TiCo₂NiSi₅ (#44) / DFT (PBEsol) / a-axis lattice constant: 3.781 Å / b-axis length: 11.50 Å / lattice parameter c: 5.454 Å
Ga₃As₂PO₁₂ (#5) / DFT (PBEsol) / calculated Eg: 3.37 eV
HfN (#71) / DFT (PBE) / calculated Eg: 0.00 eV; vs experiment: HfN (Fm-3m): band gap 0 eV (a metal, no gap)
Ti₂AlN (#194), neutral N-on-Al antisite, 32 atoms/cell / DFT (PBE) / DOS within ~0.4 eV of EF: 0.496 states/eV per atom
(1 1 0)-oriented B2 TiRu surface (#221), slab thickness = 12.9 Å / DFT (PBEsol) / avg. NN distance rNN: 2.594 Å / separation of the film's two opposite outermost atomic planes: 10.81 Å / minimum distance between any two atoms: 2.509 Å
NbWTe₄ (#8) / DFT (PBE) / DOS within ~0.2 eV of EF: 0.505 states/eV per atom
Sn₂Pt₂S₇Se (#8), two-dimensional (2D) nanosheet, 1-layer / LAK (remark: doubtful: it includes the strain energy of another functional's geometry) / formation energy from the elements: -0.48 eV per atom
(1 1 1)-oriented fcc Cu surface, slab thickness = 12.3 Å / r2SCAN meta-GGA (remark: doubtful: it includes the strain energy of another functional's geometry) / surface energy γ: 1.49 J m⁻²; vs experiment: Cu (Fm-3m): mean surface energy 1.78 J/m²